## hexagonal close-packed metallic lithium, (0001) facet, 15.0 Å thick
DFT (LDA) results
D(E) averaged from about 0.2 eV below to about 0.2 eV above EF: 0.523 states/eV per atom

## MnZnS2 (P3m1)
DFT-PBEsol results
remark: not the ground state
lattice parameter a: 3.848 Å
c-axis lattice parameter: 6.321 Å

## triclinic MgZn2O3 (P1), neutral Mg vacancy (site 1 of 2), 24 atoms per supercell
PBE+D3(BJ) results
total spin magnetic moment of the cell: 2 μ_B
highest spin magnetic moment among all atomic sites: 0.428 μ_B

## cubic Li2RhGa (F-43m)
DFT-PBEsol results
lattice parameter a: 5.948 Å
expt.: a = 6.032 Å (diffraction)

## orthorhombic K2NiAs2 (Cmcm)
DFT-PBEsol results
incompressibility: 24 GPa

## rhombohedral InSbSe3 (R3m), 2D slab, 1-layer
PET-OMAD-S+D3(BJ) (machine-learned potential) results
cleaving energy: 0.7 J m⁻²

## monoclinic VSnSe4 (C2/m)
DFT (LDA) results
remark: doubtful: it includes the strain energy of another functional's geometry
formation energy from the elements: -0.4 eV/atom

## rhombohedral SnGeSSe (R3m), (11-20) facet, 4.0 Å thick
DFT-PBEsol results
avg. NN distance rNN: 2.515 Å
film thickness measured between the outermost atomic centers: 2.116 Å
minimum interatomic distance: 2.427 Å

## orthorhombic Ti8CN3 (Cmmm), (100) facet, 10.4 Å thick
DFT-r2SCAN results
remark: doubtful: it includes the strain energy of another functional's geometry
specific surface energy: 2.6 J m⁻²

## monoclinic SnSi2 (Cm), In replacing Sn (site 3 of 4), substitution level 1/12
DFT-PBE results
remark: doubtful: it includes the strain energy of another functional's geometry
substitutional energy: 0.3 eV

## monoclinic Cd3Mn2Te5 (Cm)
RPBE results
computed max. energy gap near EF: 0.418 eV
computed gap between the highest occupied and lowest unoccupied levels: 0.418 eV

## Al2AsSb (R3m), neutral As-on-Al antisite (next to 3 As and 1 Sb), 28-atom cell
DFT-PBE results
computed max. energy gap near EF: 0.833 eV
computed gap between the highest occupied and lowest unoccupied levels: 0.833 eV

## tetragonal Ca2Pb3Sn2Sb (P-4m2)
DFT-PBE results
volume: 29 A^3/atom

## dimagnesium plumbide, (110) thin film, t ≈ 10 Å, outermost Pb atoms replaced with Sn
WC results
computed bandgap: 0.0 eV

## corundum-type In2O3 (R-3c), neutral In vacancy, 30-atom cell
DFT-PBE results
mean outward NN displacement Δr around the defect: 0.218 Å
largest host-atom relaxation distance: 0.253 Å

## FeB-type TiSi (Pnma), (001) surface, 9.9 Å film
DFT-PBE results
remark: doubtful: it includes the strain energy of another functional's geometry
specific surface energy: 2.4 J m⁻²

## NaLiNb2O6 (R3)
optB88-vdW results
remark: doubtful: it includes the strain energy of another functional's geometry
formation energy from the elements: -2.9 eV/atom

## monoclinic Mg5ZnO6 (C2/m), (100) facet, 4.5 Å thick
DFT-PBE results
avg. NN distance rNN: 2.084 Å
film thickness measured between the outermost atomic centers: 3.003 Å
minimum interatomic distance: 2.055 Å

## orthorhombic HfTiSi2 (Pmc2_1), (010) facet, 15.3 Å thick
DFT-PBEsol results
specific surface energy: 2.6 J m⁻²

## hexagonal manganese diboride (P6/mmm), neutral H in an interstitial position, 24 atoms per supercell
revTPSS results
D(E) averaged from about 0.4 eV below to about 0.4 eV above EF: 0.272 states/eV per atom
spin polarization ratio near the Fermi energy: 4.91 %
total spin magnetic moment of the cell: 0.131 μ_B
highest spin magnetic moment among all atomic sites: 2.281 μ_B

## orthorhombic zirconium titanate (Pmma), (100) facet, 7.8 Å thick
DFT-PBEsol results
E_vac − E_CBM: 4.3 eV

## orthorhombic KMnFeAs2 (Cmme), (110) facet, 9.7 Å thick
DFT (LDA) results
magnetic moment per atom: 0.7 μ_B/atom

## AgAlSSe (Cc), (010) surface, 8.2 Å film
DFT-HSE06 results
computed bandgap: 2.8 eV

## rock salt tantalum monocarbide (Fm-3m), (110) facet, 9.5 Å thick
DFT-PBEsol results
workfunction: 4.1 eV
expt.: TaC (Fm-3m): work function = 3.8 eV

## Sn2S3Te (P3m1), neutral S vacancy (site 3 of 3), 24-atom cell
PBE+D3(BJ) results
mean outward NN displacement Δr around the defect: 0.014 Å
largest host-atom relaxation distance: 0.696 Å

## hexagonal HgZnTe2 (P6_3mc), neutral antisite Zn on the Hg sublattice, 32 atoms per supercell
DFT-r2SCAN results
mean outward NN displacement Δr around the defect: -0.140 Å
largest host-atom relaxation distance: 0.166 Å

## rhombohedral RuCuAl4 (R-3m), neutral antisite Cu on the Ru sublattice, 24 atoms per supercell
BLYP results
D(E) averaged from about 0.4 eV below to about 0.4 eV above EF: 0.391 states/eV per atom

## trigonal CdHgSe2 (P3m1), (11-20) facet, 6.6 Å thick
DFT-HSE06 results
ionization energy: 6.3 eV

## tetragonal iron hemiboride (I4/mcm), (101) facet, 6.4 Å thick
DFT (LDA) results
workfunction: 4.3 eV
expt.: Fe2B (I4/mcm): work function = 3.3 eV

## B20 PtAl, neutral antisite Al on the Pt sublattice, 32 atoms per supercell
DFT-PBE results
D(E) averaged from about 0.4 eV below to about 0.4 eV above EF: 0.179 states/eV per atom

## monoclinic Ga5PAs4 (Cm), neutral Ga vacancy (next to 2 As and 2 P), 30 atoms per supercell
DFT-r2SCAN results
mean outward NN displacement Δr around the defect: -0.183 Å
largest host-atom relaxation distance: 0.277 Å

## monoclinic MoCrO5S (Pm), 2D slab, thickness of 2 layers
HSEsol results
remark: doubtful
computed bandgap: 1.4 eV